Simulation summary

CdMg₄S₅ (No. 160) by HSE → computed direct gap Eg^dir 3.38 eV, computed SOC-corrected band gap 3.35 eV
Ga₂Sc₂Y₂O (No. 139) by r²SCAN → ρ_calc 4.95 g/cc, decomposition energy ΔEd (compound minus competing phases) -59 meV/atom, energy of cohesion 5.01 eV per atom, DOS(EF) 0.21 per eV per atom
BiBaAs₂ (No. 12) by r²SCAN+rVV10 → ρ_calc 6.75 g/cc, decomposition energy ΔEd (compound minus competing phases) 29 meV/atom, energy of cohesion 3.44 eV per atom, DOS(EF) 0.11 per eV per atom
MAB phase manganese aluminum boride (No. 65) by r²SCAN → shear modulus μ 140 GPa, Young's modulus E 313 GPa; vs experiment: shear modulus 102 GPa (with 9 to 12 vol% of impurity phases, at 300 K, by resonant ultrasound spectroscopy, on a polycrystal), Young's modulus 243 GPa (with 9 to 12 vol% of impurity phases, at 300 K, by resonant ultrasound spectroscopy, on a polycrystal)
Sn₂SiTe₆ (No. 15) by HSE → computed bandgap energy 1.17 eV
V₃GeN (No. 63) by r²SCAN → V/N 11.7 Å³ per atom
Ruddlesden–Popper Sr3Ti2O7 (I4/mmm) by GGA-PBEsol → formation enthalpy -3.20 eV per atom
Ir₂NdB₂ (No. 70) by r²SCAN → TDDFT absorption depth at 30.4 nm 16.7 nm, TDDFT absorption depth at 58.4 nm 7.7 nm, TD-DFT reflectivity R at λ = 30.4 nm 1.87 %, TD-DFT reflectivity R at λ = 58.4 nm 10.7 %
In₂ZnGeN₄ (No. 7), temperature: 600, bands: hse06, carriers: holes, doping: 19 by phonons at Γ and the response to a field (r²SCAN) → DC dielectric constant specified in the AMSET settings 11.9, effective polar optical phonon energy ħω_po 73 meV
HfZnN₂ (No. 33) by r²SCAN → formation enthalpy -1.12 eV per atom
V₄RbO₁₀ (No. 12) by r²SCAN, for the best-conducting or the mean polarisation → threshold energy for interband transitions to give ε″ = 1 (most conductive or averaged polarisation) 0.81 eV, lowest plasmon energy (best-conducting or mean polarization) 0.62 eV
Ru₂TiSc(211) (No. 225) by r²SCAN → workfunction 3.73 eV
AlSr₃N₃ (No. 176) by r²SCAN → shear modulus μ 38 GPa, Young's modulus E 94 GPa
InPF₆(213̄1) (No. 148) by r²SCAN+rVV10 → specific surface energy 0.22 J/m2
InCa₂N (No. 63) by anisotropic Eliashberg theory in r²SCAN → r2SCAN superconducting critical temperature from the anisotropic Eliashberg equations 3.9 K; vs experiment: superconducting temperature 0.6 K (from the heat capacity's jump, on a polycrystal)
AlTa₃(001) (No. 63) by r²SCAN → specific surface energy 2.46 J/m2
LaTaO4 (Cmc21) by r²SCAN+rVV10 → shear modulus μ 73 GPa, Young's modulus E 188 GPa
InRhSm₄ (No. 216) by r²SCAN (remark: 4f moments left out) → total magnetic moment per atom 0.00 μB/atom
In₅Se₈ (No. 216) by r²SCAN → ρ_calc 5.65 g/cc, decomposition energy ΔEd (compound minus competing phases) 74 meV/atom, energy of cohesion 3.07 eV per atom, DOS(EF) 0.74 per eV per atom
cadmium metagermanate ilmenite by r²SCAN → bulk modulus B0 176 GPa
CaSr₃N₂Cl₂(100) (No. 8) by r²SCAN+rVV10 → specific surface energy 0.71 J/m2
AlNaS₂ (No. 122) by HSE → valence-band Nv*K* at the HSE06 level 1.2, HSE06 hole effective mass along the lightest direction 0.92 m₀, maximum effective mass of holes over all directions with the HSE06 hybrid functional 1.78 m₀, minimum same-k energy spacing between the topmost valence band and the next near the valence band maximum in HSE06 0.10 eV, assured hole Fermi surface complexity factor (HSE06) 1.0, assured m*_DOS,h (HSE06) 1.05 m₀
TmZr5 (P-62m) by r²SCAN → shear modulus μ 45 GPa, Young's modulus E 114 GPa
calcite-type VBO3 (R-3c) by r²SCAN+U with independent particles and r²SCAN+U's gap, where absorption reaches 1 per μm (remark: by direct transitions alone, 0.54 eV above the indirect gap) → photon energy at which the absorption coefficient reaches 1 μm⁻¹ 1.67 eV